First-principles data

NbPtSi2 in P4/nmm, on the lattice of NbNiSi2 | optB86b-vdW | N(E) within ~0.2 eV of EF 0.451 states/eV per atom
As2O2Se in I4/mmm | r2SCAN | N(E) within ~0.2 eV of EF 0.041 states/eV per atom
PtRh2Zn in Cmmm | MS-PBEl | N(E) within ~0.2 eV of EF 0.854 states/eV per atom | ⟨vF⟩ 4.554 10⁵ m/s
VRh in Cmmm, under biaxial strain of +4.5% in the (100) plane | vdW-DF | N(E) within ~0.2 eV of EF 0.860 states/eV per atom | ⟨vF⟩ 2.407 10⁵ m/s | strain energy 48.73 meV/atom | avg. in-plane stress (+ = tension) 11.57 GPa
PtNi in R-3m | HSE06 | N(E) within ~0.2 eV of EF 0.283 states/eV per atom | spin polarization near the Fermi level 1.43 % | maximum atom-resolved spin moment 1.173 Bohr magnetons [lab value: Ni0.5Pt0.5 (alloy, Fm-3m): ordered moment = 0.28 μB (for Ni, magnetic diffuse neutron scattering)]
Ni4AuSn3 in P4/mmm | HSE12s+SOC | N(E) within ~0.2 eV of EF 0.281 states/eV per atom
Ti3Mo2Pd in P4/mmm | WC | N(E) within ~0.2 eV of EF 1.045 states/eV per atom
CrCuTe4 in P2/m, under biaxial strain of +3% in the (100) plane, other dimensions fixed | HSE06 | N(E) within ~0.2 eV of EF 0.161 states/eV per atom | spin polarization near the Fermi level 40.01 % | maximum atom-resolved spin moment 3.478 Bohr magnetons | strain energy 13.10 meV/atom | avg. in-plane stress (+ = tension) 2.429 GPa
hcp indium in P63/mmc, relaxed from Cmcm | GAM | N(E) within ~0.2 eV of EF 0.479 states/eV per atom | ⟨vF⟩ 13.92 10⁵ m/s
ZnLaSn in P4/nmm | PBEsol | N(E) within ~0.2 eV of EF 0.536 states/eV per atom | modulus of rigidity (Hill average) 29.03 GPa | VRH-averaged elastic modulus E 75.62 GPa | C11 92.05 GPa | C12 39.71 GPa | C13 50.66 GPa
ScRuCo2C in P4/mmm, -2% biaxial strain in the (001) plane | optB88-vdW | N(E) within ~0.2 eV of EF 0.450 states/eV per atom | spin polarization near the Fermi level -32.68 % | maximum atom-resolved spin moment 0.499 Bohr magnetons | strain energy 14.62 meV/atom | avg. in-plane stress (+ = tension) -10.13 GPa
CsAu2F3 in Immm | PBEsol | N(E) within ~0.2 eV of EF 0.282 states/eV per atom
LaPt4Zn2 in I4/mmm | rMS-RPBEl | N(E) within ~0.2 eV of EF 0.516 states/eV per atom
SrAg2PbS4 in I-42m | AM05 | N(E) within ~0.2 eV of EF 0.576 states/eV per atom
TaIrRhZn in I-4m2 | LDA | N(E) within ~0.2 eV of EF 0.297 states/eV per atom | ⟨vF⟩ 7.115 10⁵ m/s
MnInNO in Pmc21, lattice fixed to that of MgInNO | r2SCAN | N(E) within ~0.2 eV of EF 0.125 states/eV per atom | spin polarization near the Fermi level 72.85 % | maximum atom-resolved spin moment 4.082 Bohr magnetons
TaSe2 in R-3m, +3% biaxial strain in the (0001) plane, other dimensions held | rVV10 | N(E) within ~0.2 eV of EF 0.671 states/eV per atom | ⟨vF⟩ 4.113 10⁵ m/s | strain energy 17.65 meV/atom | avg. in-plane stress (+ = tension) 3.766 GPa
Ru2NiAl3 in Cmmm | OFR2 | N(E) within ~0.2 eV of EF 0.257 states/eV per atom
CaMg3Zn in I4mm | HSE06 | N(E) within ~0.2 eV of EF 0.524 states/eV per atom
NiAs-type SnCu in P63/mmc, -1.2% biaxial strain in the (10-10) plane | PBEsol | N(E) within ~0.2 eV of EF 0.323 states/eV per atom | ⟨vF⟩ 11.62 10⁵ m/s | strain energy 2.071 meV/atom | avg. in-plane stress (+ = tension) -1.601 GPa
Li6Ag2B in Fm-3m | r2SCAN | N(E) within ~0.2 eV of EF 0.398 states/eV per atom
CaAg4P2 in Cmmm | r2SCAN | N(E) within ~0.2 eV of EF 0.242 states/eV per atom
Ge3Si3C2 in Pmm2, P = 3 GPa | N12 | N(E) within ~0.2 eV of EF 0.063 states/eV per atom
Cr5Al in P4/mmm | LAK (remark: doubtful) | N(E) within ~0.2 eV of EF 0.139 states/eV per atom | spin polarization near the Fermi level -53.87 % | maximum atom-resolved spin moment 2.867 Bohr magnetons
TaRh5 in P-62m | r2SCAN | N(E) within ~0.2 eV of EF 1.174 states/eV per atom | directionally averaged bare plasma frequency 4.405 eV | intraband plasma frequency ωp (E ∥ ab) 4.039 eV | unscreened plasma frequency along c 5.058 eV | directionally averaged resistivity–mean free path product 8.294 10⁻¹⁶ Ω m² | ρλ perpendicular to the c-axis 10.58 10⁻¹⁶ Ω m²
Ba2RhPd in R3m, uniaxially strained by +2.25% along [1-100] | SCAN+rVV10 | N(E) within ~0.2 eV of EF 0.541 states/eV per atom | ⟨vF⟩ 3.096 10⁵ m/s | strain energy 2.207 meV/atom | uniaxial stress (+ tensile, − compressive) 1.066 GPa
infinite-layer SrCuO2 in P4/mmm, +3.6% uniaxial strain along [110], other dimensions held | HSE06 | N(E) within ~0.2 eV of EF 0.145 states/eV per atom
Si3C in R-3m | HSE06 | N(E) within ~0.2 eV of EF 0.092 states/eV per atom
AuB in I4/mmm, lattice fixed to that of PtB | LDA (VWN) | N(E) within ~0.2 eV of EF 0.410 states/eV per atom | ⟨vF⟩ 7.155 10⁵ m/s
Mo2TiTe6 in R-3, on the lattice of Hf2TiTe6 | rVV10 | N(E) within ~0.2 eV of EF 0.789 states/eV per atom | spin polarization near the Fermi level 30.00 % | maximum atom-resolved spin moment 1.717 Bohr magnetons
Pd2B in Pnnm, -1.2% biaxial strain in the (100) plane | SCAN | N(E) within ~0.2 eV of EF 0.255 states/eV per atom
corundum vanadium sesquioxide in R-3c | vdW-DF-cx | N(E) within ~0.2 eV of EF 0.309 states/eV per atom | spin polarization near the Fermi level 21.83 % | maximum atom-resolved spin moment 0.984 Bohr magnetons [lab value: ordered moment = 1.2 μB (for V)]